{"formula": "Au₅NiSb", "sg": "P4/mmm", "case": "in the unit cell of Au₅NiAs", "xc": "DFT (PBEsol)", "bulk modulus K [GPa]": 176}
{"formula": "LaCoGe₆", "sg": "P4/mmm", "xc": "HSE06 hybrid DFT", "remark": "doubtful", "mean density of states in a window of roughly ±0.2 eV centred on EF [states/eV per atom]": 0.448}
{"formula": "SrCuTeO6", "sg": "P-31c", "xc": "BEEF-vdW", "E_f [eV per atom]": -1.31}
{"formula": "Mn₂NiPd", "sg": "P4/nmm", "xc": "DFT (PBEsol)", "remark": "not the ground state; doubtful", "MAE (positive for easy axis) [meV/atom]": 0.016}
{"formula": "CaPt₂As", "sg": "I-42d", "case": "in the unit cell of BaPt₂As", "xc": "DFT (PBEsol)", "calculated VBM–CBM gap [eV]": 0.00}
{"formula": "Ge₄Si₅C₃", "sg": "Cm", "xc": "OFR2", "atomic volume [Å³/atom]": 18.7}
{"formula": "ScO2", "sg": "C2/m", "xc": "HSE12", "remark": "doubtful", "harmonic mean of the directional hole effective masses [m0]": 2.367}
{"formula": "monosilane (SiH₄)", "sg": "C2/c", "xc": "PBEsol+D3(BJ)", "strong optical absorption onset E_onset at 10 μm⁻¹ [eV]": 5.898, "spectral reflectance at 589 nm [%]": 9.422, "real part of the complex refractive index at 589 nm": 1.886, "imaginary part of the refractive index at 589 nm": 0.000, "real part of the complex refractive index at 193 nm": 3.078, "imaginary part of the refractive index at 193 nm": 0.908}
{"formula": "Sr2CdZnO2Se2", "sg": "P3m1", "xc": "DFT (PBEsol)", "atomic volume [Å³/atom]": 21.3}
{"formula": "tetragonal calcium titanium oxide", "case": "-1.5% [001] uniaxial strain", "xc": "SCAN0", "calculated minimum direct energy gap [eV]": 4.931, "observed": "unstrained CaTiO3 (orthorhombic perovskite, Pnma): smallest direct gap 3.5 eV (Gamma-Gamma, approximate)"}
{"formula": "Ba₂FePbO₆", "sg": "Fm-3m", "xc": "r2SCAN meta-GGA", "remark": "not the ground state", "calculated VBM–CBM gap [eV]": 0.00}
{"formula": "PrFe₂C₂", "sg": "I4/mmm", "xc": "DFT (PBEsol)", "E_f [eV per atom]": -0.35}
{"formula": "In₄B₂As₅Sb", "sg": "P3m1", "xc": "BEEF-vdW", "remark": "without LO-TO splitting", "top zone-centre optical mode [cm⁻¹]": 600}
{"formula": "ScTaCoSi₂", "sg": "C2/m", "case": "at p = 8 GPa", "xc": "r2SCAN meta-GGA", "mean density of states in a window of roughly ±0.2 eV centred on EF [states/eV per atom]": 0.592}
{"formula": "BaNi₂Si", "sg": "Pmmn", "xc": "HSE06 hybrid DFT", "remark": "doubtful: it includes the strain energy of another functional's geometry", "E_f [eV per atom]": -0.48}
{"formula": "Cd₂Zn₄S₂TeSe₃", "sg": "Cm", "case": "-2% [001] uniaxial strain", "xc": "HSE06 hybrid DFT", "calculated VBM–CBM gap [eV]": 1.85}
{"formula": "Mo₂O₂ICl₇", "sg": "P1", "case": "at p = 0.5 GPa", "xc": "HSE06 hybrid DFT", "CBM effective mass [m0]": 1.43}
{"formula": "Sr₂GeO₂Te₂", "sg": "C2/m", "xc": "r2SCAN meta-GGA", "⟨d⟩ from the Te site to its 2 NNs [angstrom]": 2.916}
{"formula": "tetragonal molybdenum dioxide", "xc": "DFT-LDA", "remark": "doubtful: the run may have ended in a false, metastable or unconverged electronic or spin state", "net magnetic moment μ [μ_B/atom]": 0.00}
{"formula": "Pd₂CuIn", "sg": "P4/mmm", "case": "under biaxial strain of +2% in the (110) plane, other dimensions fixed", "xc": "TM", "remark": "doubtful", "average electron speed at the Fermi level [10⁵ m/s]": 5.728}
{"formula": "Mo₃Ag₄Cu", "sg": "P2/m", "xc": "MS1", "mean density of states in a window of roughly ±0.2 eV centred on EF [states/eV per atom]": 0.747}
{"formula": "carbon dioxide (CO₂)", "sg": "P2₁/c", "xc": "HSE06 hybrid DFT", "calculated minimum direct energy gap [eV]": 8.562, "harmonic mean of the directional hole effective masses [m0]": 1.680}
{"formula": "Pb5H10N2Te2", "sg": "C2/c", "case": "at 6 GPa", "xc": "HSE06 hybrid DFT", "calculated minimum direct energy gap [eV]": 1.778}
{"formula": "Hf₂NiAl₃", "sg": "R-3m", "xc": "r2SCAN meta-GGA", "E_f [eV per atom]": -0.58}
{"formula": "magnesium orthostannate (Mg₂SnO₄)", "sg": "C2/m", "case": "+0.75% [100] uniaxial strain", "xc": "rigid-ion Morse (force field)", "atomic volume [Å³/atom]": 11.6}
{"formula": "Ca₄PtAg", "sg": "C2/c", "case": "(001) plane strained biaxially by +1.6%", "xc": "vdW-DF", "calculated VBM–CBM gap [eV]": 0.00}
{"formula": "Pd₅Al₃", "sg": "Cmmm", "xc": "DFT (PBEsol)", "atomic volume [Å³/atom]": 14.1}
{"formula": "B-Ta2O5", "sg": "C2/c", "case": "-3% uniaxial strain along [100]", "xc": "DFT (PBEsol)", "strain-induced change in total energy [meV/atom]": 9.112, "longitudinal stress in uniaxial tension (+) or compression (−) [GPa]": -7.866}
{"formula": "Ba2PbS3", "sg": "P-3m1", "xc": "r2SCAN meta-GGA", "D_calc [g/cc]": 5.180, "⟨dNN⟩ [angstrom]": 3.118, "unit-cell parameter a [angstrom]": 4.448, "length of lattice vector c [angstrom]": 10.81, "⟨d⟩ from the Pb site to its 6 NNs [angstrom]": 3.066}
{"formula": "YAg", "sg": "Cmcm", "xc": "PET-OMat-S (machine-learned potential)", "atomic volume [Å³/atom]": 24.8, "observed": "YAg (Pm-3m): volume 23.52 Å³/atom (diffraction)"}
{"formula": "Ti₆Si₂BC", "sg": "C2/m", "case": "(001) plane strained biaxially by +2%", "xc": "r2SCAN meta-GGA", "mean density of states in a window of roughly ±0.2 eV centred on EF [states/eV per atom]": 0.629, "strain-induced change in total energy [meV/atom]": 9.806, "half-trace of the in-plane stress tensor (compression negative) [GPa]": 5.612}
{"formula": "LuFeGa₅", "sg": "P4/mmm", "xc": "OFR2", "remark": "doubtful: it includes the strain energy of another functional's geometry", "E_f [eV per atom]": -0.38}